When InP (F-43m) is measured, the highest zone-centre phonon is 306.9 cm⁻¹ (zinc blende (B3), confocal micro-Raman). At the PBE+D4 level, InP (remark: without LO-TO splitting) shows a highest Γ-point phonon frequency of 296 cm⁻¹.
According to PET-OMat-S (machine-learned potential), Al3As2Sb in P3m1, trigonal (+1% biaxial strain in the (10-10) plane) (remark: without LO-TO splitting) has a highest Γ-point phonon frequency of 347 cm⁻¹.